Formula; Symmetry; System; Theory; Remark; Result; experimental value
Pd; Im-3m; -; r2SCAN meta-GGA; -; "density 11.70 g/cm³; mean distance to the nearest neighbour 2.697 Å; lattice constant a 3.114 Å; mean distance from Pd to its 8 nearest neighbours 2.697 Å"; Pd (Fm-3m): density 12.02 g/cm³ (wrought metal)
V2Ni3Pd3; Pmmm; 1 + 1 superlattice; r2SCAN meta-GGA; -; "density 9.724 g/cm³; mean distance to the nearest neighbour 2.561 Å; lattice constant a 3.633 Å; lattice constant b 3.712 Å; lattice constant c 7.561 Å; mean distance from Ni to its 12 nearest neighbours 2.607 Å"; -
SrCaIr2; Pmc21; -; r2SCAN meta-GGA; -; "density 8.074 g/cm³; mean distance to the nearest neighbour 2.685 Å; lattice constant a 4.521 Å; lattice constant b 5.543 Å; lattice constant c 8.406 Å; mean distance from Ca to its 13 nearest neighbours 3.500 Å"; -
RuTiZrHfN4; Pm; 2 + 2 superlattice; r2SCAN meta-GGA; -; "density 9.199 g/cm³; mean distance to the nearest neighbour 2.150 Å; lattice constant a 5.165 Å; lattice constant b 3.210 Å; lattice constant c 10.40 Å; β of the conventional cell 96.27 °"; -
YZn2AlGa; Pma2; 2 + 2 superlattice; r2SCAN meta-GGA; -; "density 5.816 g/cm³; mean distance to the nearest neighbour 2.596 Å; lattice constant a 5.784 Å; lattice constant b 10.81 Å; lattice constant c 5.776 Å; mean distance from Ga to its 4 nearest neighbours 2.519 Å"; -
HfZrNb4N2; P21/m; 2 + 2 superlattice; r2SCAN meta-GGA; -; "density 9.116 g/cm³; mean distance to the nearest neighbour 2.322 Å; lattice constant a 6.597 Å; lattice constant b 3.295 Å; lattice constant c 11.22 Å; β of the conventional cell 90.03 °"; -
RuCoFeCr; Pmm2; 4 + 4 superlattice; DFT (PBEsol); doubtful; "density 9.865 g/cm³; mean distance to the nearest neighbour 2.502 Å; lattice constant a 3.577 Å; lattice constant b 3.580 Å; lattice constant c 14.08 Å; mean distance from Fe to its 12 nearest neighbours 2.522 Å"; -
wurtzite GaSb; P63mc; -; r2SCAN meta-GGA; -; "density 5.515 g/cm³; mean distance to the nearest neighbour 2.652 Å; lattice constant a 4.321 Å; lattice constant c 7.130 Å; mean distance from Sb to its 4 nearest neighbours 2.656 Å"; GaSb (zincblende, F-43m): density 5.613 g/cm³
In2AgCuAu8; Pmma; 2 + 2 superlattice; r2SCAN meta-GGA; -; "density 15.40 g/cm³; mean distance to the nearest neighbour 2.793 Å; lattice constant a 9.059 Å; lattice constant b 4.842 Å; lattice constant c 9.719 Å; mean distance from Ag to its 10 nearest neighbours 2.928 Å"; -
InScSe2; R3m; -; DFT (PBEsol); -; "density 5.427 g/cm³; mean distance to the nearest neighbour 2.814 Å; lattice constant a 3.827 Å; lattice constant c 22.99 Å; mean distance from Se to its 3 nearest neighbours 2.697 Å"; -
InGaP2; P-421m; 2 + 2 superlattice; HSE06 hybrid DFT; -; "density 4.242 g/cm³; mean distance to the nearest neighbour 2.402 Å; lattice constant a 6.915 Å; lattice constant c 8.071 Å; mean distance from In to its 4 nearest neighbours 2.551 Å; mean distance from Ga to its 4 nearest neighbours 2.383 Å"; -
Ag4InGa; C2/m; 2 + 2 superlattice; r2SCAN meta-GGA; -; "density 9.514 g/cm³; mean distance to the nearest neighbour 2.849 Å; lattice constant a 5.157 Å; lattice constant b 8.794 Å; lattice constant c 9.482 Å; β of the conventional cell 90.26 °"; -
MoVTi8; P4/n; 2 + 2 superlattice; r2SCAN meta-GGA; -; "density 5.270 g/cm³; mean distance to the nearest neighbour 2.647 Å; lattice constant a 7.185 Å; lattice constant c 6.467 Å; mean distance from Mo to its 8 nearest neighbours 2.643 Å; mean distance from V to its 8 nearest neighbours 2.681 Å"; -
Au2SrBaAs2; P-6m2; 2 + 2 superlattice; r2SCAN meta-GGA; -; "density 8.140 g/cm³; mean distance to the nearest neighbour 2.877 Å; lattice constant a 4.529 Å; lattice constant c 17.66 Å; mean distance from Sr to its 12 nearest neighbours 3.361 Å; mean distance from Ba to its 12 nearest neighbours 3.485 Å"; -
PtAuAl; Cmme; 2 + 2 superlattice; r2SCAN meta-GGA; -; "density 14.94 g/cm³; mean distance to the nearest neighbour 2.574 Å; lattice constant a 4.240 Å; lattice constant b 10.32 Å; lattice constant c 8.514 Å; mean distance from Au to its 14 nearest neighbours 2.951 Å"; -
Cd3MgSe4; R3m; -; HSE06 hybrid DFT; -; "density 4.965 g/cm³; mean distance to the nearest neighbour 2.627 Å; lattice constant a 4.313 Å; lattice constant c 42.20 Å; mean distance from Se to its 4 nearest neighbours 2.640 Å"; -
Y4PdAuPb2; P-1; 2 + 2 superlattice; r2SCAN meta-GGA; -; "density 8.503 g/cm³; mean distance to the nearest neighbour 2.978 Å; lattice constant a 6.136 Å; lattice constant b 8.114 Å; lattice constant c 8.987 Å; mean distance from Pd to its 9 nearest neighbours 3.084 Å"; -
Cu4YLaLi2P4; P-3m1; 1 + 1 superlattice; r2SCAN meta-GGA; -; "density 5.517 g/cm³; mean distance to the nearest neighbour 2.483 Å; lattice constant a 4.002 Å; lattice constant c 13.45 Å; mean distance from Y to its 14 nearest neighbours 3.069 Å; mean distance from La to its 14 nearest neighbours 3.196 Å"; -
ZrScN2; P4/mmm; -; r2SCAN meta-GGA; -; "density 5.806 g/cm³; mean distance to the nearest neighbour 2.271 Å; lattice constant a 3.215 Å; lattice constant c 4.542 Å; mean distance from Zr to its 6 nearest neighbours 2.273 Å"; -
alpha-silver aluminum oxide; -; -; HSE06 hybrid DFT; -; "density 6.279 g/cm³; mean distance to the nearest neighbour 1.966 Å; lattice constant a 2.888 Å; lattice constant c 18.33 Å; mean distance from Al to its 6 nearest neighbours 1.920 Å"; a = 2.89, c = 18.27 Å
YSiGe; P6/mmm; 1 + 1 superlattice; r2SCAN meta-GGA; -; "density 5.137 g/cm³; mean distance to the nearest neighbour 2.658 Å; lattice constant a 4.232 Å; lattice constant c 7.904 Å; mean distance from Si to its 3 nearest neighbours 2.443 Å; mean distance from Ge to its 3 nearest neighbours 2.443 Å"; -
BaCaAg4; Pmma; 2 + 2 superlattice; r2SCAN meta-GGA; -; "density 6.366 g/cm³; mean distance to the nearest neighbour 2.946 Å; lattice constant a 4.821 Å; lattice constant b 3.959 Å; lattice constant c 16.64 Å; mean distance from Ba to its 12 nearest neighbours 3.462 Å"; -
Au3Pd3Mo2; Pmmm; 1 + 1 superlattice; DFT (PBEsol); -; "density 14.84 g/cm³; mean distance to the nearest neighbour 2.766 Å; lattice constant a 3.888 Å; lattice constant b 3.959 Å; lattice constant c 8.011 Å; mean distance from Au to its 12 nearest neighbours 2.800 Å"; -
WReLi4S6; R32; 2 + 2 superlattice; r2SCAN meta-GGA; -; "density 5.451 g/cm³; mean distance to the nearest neighbour 2.422 Å; lattice constant a 6.059 Å; lattice constant c 33.93 Å; mean distance from Re to its 6 nearest neighbours 2.423 Å; mean distance from W to its 6 nearest neighbours 2.430 Å"; -
CuRuPdHf; P4/mmm; 1 + 1 superlattice; r2SCAN meta-GGA; -; "density 12.56 g/cm³; mean distance to the nearest neighbour 2.696 Å; lattice constant a 4.006 Å; lattice constant c 7.404 Å; mean distance from Ru to its 12 nearest neighbours 2.734 Å; mean distance from Pd to its 12 nearest neighbours 2.792 Å"; -
MgCaSrBa; P4mm; 1 + 1 superlattice; DFT (PBEsol); -; "density 2.821 g/cm³; mean distance to the nearest neighbour 3.701 Å; lattice constant a 4.149 Å; lattice constant c 9.895 Å; mean distance from Ca to its 13 nearest neighbours 4.150 Å; mean distance from Sr to its 13 nearest neighbours 3.930 Å"; -
GaRhMo3V3; R-3; 2 + 2 superlattice; r2SCAN meta-GGA; -; "density 8.884 g/cm³; mean distance to the nearest neighbour 2.463 Å; lattice constant a 6.877 Å; lattice constant c 16.80 Å; mean distance from V to its 14 nearest neighbours 2.816 Å; mean distance from Mo to its 14 nearest neighbours 2.831 Å"; -
Hg2Zn3MgTe2Se4; Cm; -; HSE06 hybrid DFT; -; "density 5.972 g/cm³; mean distance to the nearest neighbour 2.543 Å; lattice constant a 22.19 Å; lattice constant b 4.270 Å; lattice constant c 7.001 Å; β of the conventional cell 90.24 °"; -
CuPdAu2Ni2Sn4; P3m1; 2 + 2 superlattice; r2SCAN meta-GGA; -; "density 10.67 g/cm³; mean distance to the nearest neighbour 2.643 Å; lattice constant a 4.360 Å; lattice constant c 21.86 Å; mean distance from Pd to its 11 nearest neighbours 2.796 Å; mean distance from Cu to its 11 nearest neighbours 2.757 Å"; -
AuCeGe; P63mc; -; DFT (PBEsol); -; "density 10.45 g/cm³; mean distance to the nearest neighbour 2.740 Å; lattice constant a 4.399 Å; lattice constant c 7.772 Å; mean distance from Au to its 3 nearest neighbours 2.560 Å"; a = 4.46, c = 7.936 Å (diffraction)
LaRhBC; P4/nmm; -; r2SCAN meta-GGA; -; "density 7.425 g/cm³; mean distance to the nearest neighbour 1.979 Å; lattice constant a 3.869 Å; lattice constant c 7.909 Å; mean distance from C to its nearest neighbour 1.504 Å"; -
W2TiTa; Pmma; 4 + 4 superlattice; r2SCAN meta-GGA; -; "density 15.10 g/cm³; mean distance to the nearest neighbour 2.748 Å; lattice constant a 4.531 Å; lattice constant b 3.210 Å; lattice constant c 18.05 Å; mean distance from Ti to its 8 nearest neighbours 2.756 Å"; -